{"compound": "strontium titanate", "space_group": "Amm2", "expt.": "SrTiO3 (Pm-3m): volume = 11.91 Å³/atom (diffraction)", "method": "MACE-MPA-0 (machine-learned potential)", "volume [Å³ per atom]": 12.4}
{"compound": "cubic barium titanate", "space_group": "Pm-3m", "system": "-1% equibiaxial strain in (111)", "expt.": "unstrained BaTiO3 (Pm-3m): volume = 12.86 Å³/atom (diffraction)", "method": "rigid-ion Morse (force field)", "volume [Å³ per atom]": 12.6}
{"compound": "lithium hexafluoromanganate(IV)", "space_group": "P-3m1", "method": "GGA-PBEsol", "largest spin moment on one atom [μB]": 2.390}
{"compound": "Nb3Ag2S6Te", "space_group": "Amm2", "system": "+1.5% equibiaxial strain in (001)", "method": "r2SCAN meta-GGA", "density of states within about 0.4 eV of the Fermi level [states/eV per atom]": 0.368, "energy relative to the unstrained cell [meV/atom]": 4.878, "mean in-plane stress, positive in tension [GPa]": 2.693}
{"compound": "In2PAs", "space_group": "R3m", "method": "SevenNet-0 (machine-learned potential)", "volume [Å³ per atom]": 27.9}
{"compound": "MoVSiN", "space_group": "R3m", "system": "at p = 1.5 GPa", "method": "GGA-PBE", "computed band gap [eV]": 0.00}
{"compound": "Hf2Ba2P3Cl3", "space_group": "P-6m2", "method": "DFT-LDA", "density of states within about 0.2 eV of the Fermi level [states/eV per atom]": 0.280}
{"compound": "Al5As4Sb", "space_group": "I-4m2", "system": "+0.5% equibiaxial strain in (001)", "method": "PET-MAD-S 1.6 (machine-learned potential)", "volume [Å³ per atom]": 24.3}
{"compound": "NaMg4Sc", "space_group": "F-43m", "system": "+1.2% uniaxial strain along [111]", "method": "GGA-PBE", "density of states within about 0.2 eV of the Fermi level [states/eV per atom]": 0.791}
{"compound": "Cs2SiSe3", "space_group": "C2/m", "method": "HSE06 hybrid DFT", "computed smallest direct gap [eV]": 3.251}
{"compound": "copper(II) selenide", "space_group": "P4/nmm", "system": "-0.8% [110] uniaxial strain", "method": "r²SCAN+rVV10", "lowest optical phonon at the zone centre (negative if imaginary) [cm⁻¹]": 111.0}
{"compound": "FeGa2Li3S6", "system": "2D sheet", "method": "r²SCAN+rVV10", "remark": "not the ground state", "largest spin moment on one atom [μB]": 3.630}
{"compound": "Ga2ScBN4", "space_group": "Pm", "method": "GGA-PBE", "density [g/cm³]": 4.786, "mean distance to the nearest neighbour [Å]": 1.776, "lattice constant a [Å]": 5.055, "lattice constant b [Å]": 3.166, "lattice constant c [Å]": 5.450, "β of the conventional cell [°]": 91.86}
{"compound": "Hf3CN2", "space_group": "P-3m1", "method": "GGA-PBEsol", "density of states within about 0.2 eV of the Fermi level [states/eV per atom]": 0.258}
{"compound": "AlH3", "space_group": "Pnnm", "system": "-4.5% biaxial strain in the (010) plane", "expt.": "unstrained AlH3 (R-3c): optical gap = 3.72 eV (powder, UV-vis diffuse reflectance absorption edge)", "method": "HSE06@PBE", "remark": "doubtful: the step to a band edge, which was taken from another method's bands, may not hold here", "computed band gap [eV]": 4.41}
{"compound": "WSnS2Se2", "space_group": "P3m1", "method": "PBE+D3(BJ)", "density of states within about 0.2 eV of the Fermi level [states/eV per atom]": 0.244}